DFT results

We ran DFT-HSE06 on NaSr2AcTeSe3 in Pm, #6 and found that its density ρ is 5.109 g/cm3, its mean nearest-neighbour distance is 3.125 Å, its lattice parameter along the a axis is 7.759 Å, its length of lattice vector b is 4.503 Å, its cell parameter along the c axis is 7.819 Å and its β angle of the conventional unit cell is 110.0 degrees. When KNa2H3F6 in C2/m is calculated with DFT-r2SCAN, the density ρ is 2.133 g/cm3, the mean nearest-neighbour distance is 1.454 Å, the lattice parameter along the a axis is 6.267 Å, the length of lattice vector b is 10.86 Å, the cell parameter along the c axis is 5.095 Å and the β angle of the conventional unit cell is 114.8 degrees. We ran DFT-r2SCAN on TiNb2WP4 in Pmm2, #25 and found that its density ρ is 7.314 g/cm3, its mean nearest-neighbour distance is 2.497 Å, its lattice parameter along the a axis is 3.291 Å, its length of lattice vector b is 3.303 Å, its cell parameter along the c axis is 11.31 Å and its mean distance between the titanium site and the 6 closest atoms is 2.495 Å. When Zn3STe2 in Cmc21 is calculated with DFT-r2SCAN, the density ρ is 5.300 g/cm3, the mean nearest-neighbour distance is 2.447 Å, the lattice parameter along the a axis is 12.44 Å, the length of lattice vector b is 7.155 Å, the cell parameter along the c axis is 6.804 Å and the mean distance between the zinc site and the 4 closest atoms is 2.548 Å. We ran DFT-PBEsol on MgMn3OTe3 in C2 and found that its density ρ is 5.372 g/cm3, its mean nearest-neighbour distance is 2.327 Å, its lattice parameter along the a axis is 8.044 Å, its length of lattice vector b is 11.71 Å, its cell parameter along the c axis is 3.871 Å and its β angle of the conventional unit cell is 94.32 degrees. When CaCuP in P6_3/mmc, #194 is calculated with DFT-r2SCAN, the density ρ is 4.066 g/cm3, the mean nearest-neighbour distance is 2.558 Å, the lattice parameter along the a axis is 4.011 Å, the cell parameter along the c axis is 7.892 Å and the mean distance between the phosphorus site and the 3 closest atoms is 2.316 Å. Experiment gives it a = 4.055 Å (X-ray diffraction). We ran DFT-r2SCAN on AuMg4 in I4/mmm, #139 and found that its density ρ is 4.835 g/cm3, its mean nearest-neighbour distance is 2.923 Å, its lattice parameter along the a axis is 3.429 Å, its cell parameter along the c axis is 17.18 Å and its mean distance between the magnesium site and the 12 closest atoms is 3.128 Å. We ran DFT-r2SCAN on Na2BrF in P4/mmm, #123 and found that its density ρ is 2.927 g/cm3, its mean nearest-neighbour distance is 2.715 Å, its average bond length from F to its 6 closest atoms is 2.739 Å and its average bond length from Br to its 6 closest atoms is 2.739 Å. We ran DFT-r2SCAN on Sr2SSe in R-3m and found that its density ρ is 4.061 g/cm3, its mean nearest-neighbour distance is 3.065 Å, its lattice parameter along the a axis is 4.357 Å, its cell parameter along the c axis is 21.36 Å and its mean distance between the strontium site and the 6 closest atoms is 3.082 Å. When Pb3STeSe in C2/m is calculated with DFT-HSE06, the density ρ is 7.918 g/cm3, the mean nearest-neighbour distance is 3.064 Å, the lattice parameter along the a axis is 22.82 Å, the length of lattice vector b is 4.398 Å, the cell parameter along the c axis is 7.625 Å and the β angle of the conventional unit cell is 109.5 degrees. When LiYAg2P2 in P-3m1, #164 is calculated with DFT-HSE06, the density ρ is 5.897 g/cm3, the mean nearest-neighbour distance is 2.629 Å, the lattice parameter along the a axis is 4.225 Å, the cell parameter along the c axis is 6.803 Å and the mean distance between the yttrium site and the 6 closest atoms is 2.909 Å. When Mo2C in Pnnm, #58 is calculated with DFT-r2SCAN, the density ρ is 9.108 g/cm3, the mean nearest-neighbour distance is 2.101 Å, the lattice parameter along the a axis is 4.695 Å, the length of lattice vector b is 5.244 Å, the cell parameter along the c axis is 3.020 Å and the mean distance between the molybdenum site and the 3 closest atoms is 2.112 Å. As measured, Mo2C (hexagonal, P63/mmc) has a density of 8.9 g/cm³.